First-principles data

Calculations on V3Mo5 (space group P4/mmm) with MS2 yield a DOS within ~0.2 eV of EF of 0.564 states/eV per atom. With optB88-vdW+SOC, we obtain for Mg3Au4Ga (space group P4/mmm) a DOS within ~0.2 eV of EF of 0.286 states/eV per atom. Calculations on FePt2Ga (space group I4/mmm) (+1% uniaxial strain along [001]) with OFR2 yield a DOS within ~0.2 eV of EF of 0.403 states/eV per atom, an average electron speed at the Fermi level of 5.451 10⁵ m/s, a DOS spin polarization near EF of -38.51 % and a maximum atom-resolved spin moment of 2.989 Bohr magnetons. With r²SCAN+rVV10, we obtain for SnMoS4 (space group P2/m) a DOS within ~0.2 eV of EF of 0.389 states/eV per atom. Calculations on TaZn7 (space group Fm-3m) (ε_[111] = +1.5%, uniaxial) with SCAN yield a DOS within ~0.2 eV of EF of 0.247 states/eV per atom. Calculations on CaMgFeGa2 (space group P4/mmm) with DFT (PBEsol) (remark: not the ground state; doubtful) yield a DOS within ~0.2 eV of EF of 0.511 states/eV per atom. With DFT (PBEsol), we obtain for Zr4Ir2Co (space group R-3m) a DOS within ~0.2 eV of EF of 0.727 states/eV per atom, a DOS spin polarization near EF of 20.48 % and a maximum atom-resolved spin moment of 0.895 Bohr magnetons. With TM, we obtain for Y4CoCuS2 (space group Amm2) (under biaxial strain of +3% in the (001) plane, other dimensions fixed) a DOS within ~0.2 eV of EF of 0.672 states/eV per atom. Calculations on CuNb (space group Pm-3m) with WC yield a DOS within ~0.2 eV of EF of 0.661 states/eV per atom and an average electron speed at the Fermi level of 4.137 10⁵ m/s. With rev-vdW-DF2, we obtain for MoTi2Se3Te3 (space group P3m1) a DOS within ~0.2 eV of EF of 0.439 states/eV per atom. Calculations on MnCu2Ga (space group F-43m) with r²SCAN-L yield a DOS within ~0.2 eV of EF of 0.355 states/eV per atom, an average electron speed at the Fermi level of 7.137 10⁵ m/s, a DOS spin polarization near EF of -7.63 %, a maximum atom-resolved spin moment of 3.508 Bohr magnetons and an energy relative to the Fm-3m phase of 17.99 meV/atom. Calculations on Ni2Cu3 (space group Immm) (+2% biaxial strain in the (100) plane) with HISS (remark: doubtful: the cells may be in different spin or electronic states, so their differences needn't come from the stated change) yield a DOS within ~0.2 eV of EF of 0.245 states/eV per atom, a DOS spin polarization near EF of -13.68 %, a maximum atom-resolved spin moment of 0.978 Bohr magnetons and an energy difference ΔE with respect to the unstrained lattice of 42.23 meV/atom. Calculations on LiAl2B6 (space group P6/mmm) with AM05 yield a DOS within ~0.2 eV of EF of 0.167 states/eV per atom. Calculations on InGa3BAs5 (space group R3m) (pressure: 8 GPa) with mBEEF yield a DOS within ~0.2 eV of EF of 0.024 states/eV per atom. With LAK, we obtain for IrNiSi4 (space group R-3m) a DOS within ~0.2 eV of EF of 0.179 states/eV per atom. With rev-vdW-DF2, we obtain for TaSn2S4Se2 (space group P3m1) a DOS within ~0.2 eV of EF of 0.313 states/eV per atom. With r2SCAN meta-GGA, we obtain for W2RuCo3 (space group R-3m) (remark: doubtful: the cells may be in different spin or electronic states, so their differences needn't come from the stated change) a DOS within ~0.2 eV of EF of 0.843 states/eV per atom. Calculations on NbSb (space group P213) with DFT (PBEsol) yield a DOS within ~0.2 eV of EF of 0.798 states/eV per atom, an isotropic shear modulus μ (Hill approximation) of 81.09 GPa, an isotropic Young's modulus in the Voigt–Reuss–Hill (VRH) scheme of 206.1 GPa, an elastic tensor component C11 of 265.9 GPa, an elastic tensor component C12 of 91.64 GPa and an elastic tensor component C44 of 77.30 GPa. Calculations on Sc4InSnC2 (space group P-6m2) (keeping the Ti4InSnC2 lattice) with DFT-LDA yield a DOS within ~0.2 eV of EF of 0.420 states/eV per atom. With HSEsol, we obtain for Sc2C (discandium carbide) (space group P-3m1) (-0.75% (0001) biaxial strain) a DOS within ~0.2 eV of EF of 0.530 states/eV per atom, an average electron speed at the Fermi level of 2.718 10⁵ m/s, an energy difference ΔE with respect to the unstrained lattice of 1.649 meV/atom and a mean in-plane stress (negative in compression) of -2.090 GPa. With DFT-LDA, we obtain for niggliite (PtSn) a DOS within ~0.2 eV of EF of 0.355 states/eV per atom, an average electron speed at the Fermi level of 9.955 10⁵ m/s, an isotropic shear modulus μ (Hill approximation) of 48.09 GPa, an isotropic Young's modulus in the Voigt–Reuss–Hill (VRH) scheme of 131.2 GPa, an elastic tensor component C11 of 199.8 GPa and an elastic tensor component C12 of 154.6 GPa. Calculations on HfZrTaS6 (space group P3m1) (pressure: 1 GPa) with DFT (PBEsol) yield a DOS within ~0.2 eV of EF of 0.282 states/eV per atom. With WC, we obtain for MoTeSe (space group Pmn21) a DOS within ~0.2 eV of EF of 0.395 states/eV per atom. Calculations on Ag2AuAl (space group P4/mmm) with HSE06 hybrid DFT yield a DOS within ~0.2 eV of EF of 0.261 states/eV per atom and an average electron speed at the Fermi level of 11.32 10⁵ m/s. With DFT (PBEsol), we obtain for TaCo (space group P4/nmm) (keeping the TaRh lattice) a DOS within ~0.2 eV of EF of 1.324 states/eV per atom, an average electron speed at the Fermi level of 2.262 10⁵ m/s, a DOS spin polarization near EF of -52.76 % and a maximum atom-resolved spin moment of 0.698 Bohr magnetons. With r2SCAN meta-GGA, we obtain for InB3NP3 (space group Pm) (pressure: 12 GPa) a DOS within ~0.2 eV of EF of 0.207 states/eV per atom. Calculations on ScAuTe2 (space group R-3m) with SCAN+rVV10 yield a DOS within ~0.2 eV of EF of 0.152 states/eV per atom and an average electron speed at the Fermi level of 4.051 10⁵ m/s. With r2SCAN meta-GGA, we obtain for Heusler Mn2VAl (space group Fm-3m) (remark: doubtful) a DOS within ~0.2 eV of EF of 0.390 states/eV per atom, an average electron speed at the Fermi level of 4.494 10⁵ m/s, a DOS spin polarization near EF of 20.62 % and a maximum atom-resolved spin moment of 3.232 Bohr magnetons. Measurements on it find an ordered moment of 1.5 μB (for Mn, give or take 0.3, by neutron diffraction). With LAK, we obtain for TaNb2N3 (space group Immm) (pressure: 6 GPa) a DOS within ~0.2 eV of EF of 0.430 states/eV per atom. Calculations on cubic nickel oxide with DFT (PBEsol) (remark: not the ground state) yield a DOS within ~0.2 eV of EF of 0.888 states/eV per atom, an average electron speed at the Fermi level of 3.658 10⁵ m/s, a DOS spin polarization near EF of -21.09 % and a maximum atom-resolved spin moment of 0.912 Bohr magnetons. Experimentally, NiO (Fm-3m) has an ordered moment of 2.2 μB (for Ni, 300 K, magnetic X-ray scattering). Calculations on Sc2Cu2Al (space group Immm) with r2SCAN meta-GGA yield a DOS within ~0.2 eV of EF of 0.808 states/eV per atom, an isotropic shear modulus μ (Hill approximation) of 32.62 GPa, an isotropic Young's modulus in the Voigt–Reuss–Hill (VRH) scheme of 88.09 GPa, a Hill-averaged Poisson ratio of 0.350, a longitudinal sound velocity vl (polycrystalline) of 5.469 km s⁻¹ and a transverse elastic wave velocity in the polycrystal of 2.626 km s⁻¹. Calculations on Fe5Ga (space group P4/mmm) (on the lattice of Fe5Si) with AM05 yield a DOS within ~0.2 eV of EF of 0.847 states/eV per atom, a DOS spin polarization near EF of -20.86 % and a maximum atom-resolved spin moment of 2.432 Bohr magnetons.